compound, symmetry, system, experimental value, theory, remark, mean atomic volume [Å³/atom]
SSeTe2VW, P3m1, "m/n superlattice, m = 1, n = 1", -, PBE+D3(BJ), -, 20.8
WC-type CTa, P-6m2, -, CTa (Fm-3m): volume 11.04 Å³/atom (diffraction), MACE-MPA-0 (machine-learned potential), -, 11.6
CoFe2MnNi2Pd2, Pmmm, "m/n superlattice, m = 1, n = 1", -, PBEsol, -, 12.0
cubic Br3CsSn, Pm-3m, -, -, PET-OMAD-S (machine-learned potential), -, 38.1
Ge4SSe3, Pm, -, -, rev-vdW-DF2, -, 22.8
AgIn2NaSe4, Pc, "m/n superlattice, m = 2, n = 2", -, PET-OMat-S+D3(BJ) (machine-learned potential), -, 28.9
Br3CsV, P63/mmc, -, volume 31.36 Å³/atom (diffraction), r²SCAN, not the ground state, 32.7
Ge3S2Se2Sn, Pm, "m/n superlattice, m = 2, n = 2", -, PET-OMat-S (machine-learned potential), -, 24.0
Mn2CoNiSi2, P-3m1, 2 + 2 superlattice, -, PET-OMat-S (machine-learned potential), -, 11.4
Br3Cs2I3V2, P-6m2, "m/n superlattice, m = 1, n = 1", -, PBEsol, -, 35.0
CrMo, Cmmm, "m/n superlattice, m = 3, n = 3", -, PBEsol, -, 13.4
Na2S3Sb2Te, Cm, -, -, LDA, -, 23.9
fluorite-type CoSi2, -, -, volume 12.87 Å³/atom (diffraction), GFN1-xTB (tight binding), -, 13.7
SiGe, I-4m2, 3 + 3 superlattice, -, GFN1-xTB (tight binding), -, 23.1
OSZr2, P-6m2, -, -, PBE, -, 15.2
Zn2Cd2S2TeSe, P-421m, 2 + 2 superlattice, -, PBEsol, -, 24.8
Co2Fe2Ni2PdPt, Pmmm, "m/n superlattice, m = 2, n = 2", -, EAM (force field), -, 12.0
MoS2Se2W, P-6m2, "m/n superlattice, m = 1, n = 1", -, PBE+D3(BJ), -, 18.5
half-Heusler BiLaPt, F-43m, -, -, PET-OMat-S (machine-learned potential), -, 28.2
Ta2CN, P-62m, 1 + 1 superlattice, -, LAK, -, 12.1
HfMoN2, P-6m2, -, -, PET-MAD-S 1.6 (machine-learned potential), -, 10.8
anatase O2Ti, I41/amd, -, volume 12.01 Å³/atom (diffraction), PBEsol, -, 11.3
AuCuPd, P2/c, 2 + 2 superlattice, -, PBEsol, -, 14.5
CrS4V, I-4, "m/n superlattice, m = 1, n = 1", -, PBE, -, 25.3